With PET-OMat-S (machine-learned potential), we obtain for Y4CNS2 (P2/m) an atomic volume of 18.3 A^3/atom. Calculations on Cu2HPS4 (P1) with PET-OMAD-S (machine-learned potential) yield an atomic volume of 16.1 A^3/atom. Calculations on Cs4Tl4Te4SeS (P-1) with PET-OMAD-S (machine-learned potential) yield an atomic volume of 41.5 A^3/atom. When CeOCl (P4/nmm) is measured, the volume is 19.08 Å³/atom (diffraction). Calculations on matlockite-type CeOCl with r²SCAN yield an atomic volume of 19.1 A^3/atom. With GGA-PBEsol, we obtain for Sr2Ca4La (P3m1) an atomic volume of 42.4 A^3/atom. In the lab, AgNCO (P21/m) shows a volume of 14.89 Å³/atom (diffraction). With rev-vdW-DF2, we obtain for AgNCO (P2_1/m) an atomic volume of 14.9 A^3/atom. Calculations on PdNiGe2 (P2_1/m) with GGA-PBEsol yield an atomic volume of 14.5 A^3/atom. With GGA-PBEsol, we obtain for FeN4 (P-1) an atomic volume of 7.2 A^3/atom. With GGA-PBEsol, we obtain for ordered Ga0.5Al0.5N (Pna2_1) an atomic volume of 10.9 A^3/atom. Calculations on CoRhNi4Al8 (P2/m) with r²SCAN yield an atomic volume of 13.1 A^3/atom. Calculations on WCo4Al (P-3m1) with MACE-MPA-0 (machine-learned potential) yield an atomic volume of 11.9 A^3/atom. With PET-MAD-S 1.6 (machine-learned potential), we obtain for BaSrAu2As2 (I-4m2) an atomic volume of 26.4 A^3/atom. With GGA-PBEsol, we obtain for Hf3Zr3GeSi2 (P-62m) an atomic volume of 19.1 A^3/atom. With PET-OMat-S (machine-learned potential), we obtain for Rb4Al3InGa2 (Imm2) an atomic volume of 33.1 A^3/atom. With optPBE-vdW, we obtain for CoCuCrS4 (P222) an atomic volume of 20.7 A^3/atom. With GGA-PBEsol, we obtain for Sr2Bi2O2S3 (C2/m) an atomic volume of 22.2 A^3/atom. Calculations on ordered LuSe0.5S0.5 (P4/mmm) with r²SCAN yield an atomic volume of 20.7 A^3/atom. With r²SCAN, we obtain for Hf3Ti5Ru2 (P1) an atomic volume of 17.6 A^3/atom. With vdW-DF-C09, we obtain for Na2CdBr4 (Cmmm) an atomic volume of 28.5 A^3/atom. With optPBE-vdW, we obtain for Hf2NiSi3 (Fmmm) an atomic volume of 15.8 A^3/atom. Calculations on SrPdIn (Pnma) with PET-OMat-S (machine-learned potential) yield an atomic volume of 25.6 A^3/atom. Calculations on LiCuAl2Se4 (I-42m) with GGA-PBEsol yield an atomic volume of 21.8 A^3/atom. Calculations on BaSrPd2Pb6 (Amm2) with r²SCAN yield an atomic volume of 29.7 A^3/atom. With HSE06+D3, we obtain for Bi4Te3SeS2 (Cm) an atomic volume of 30.7 A^3/atom.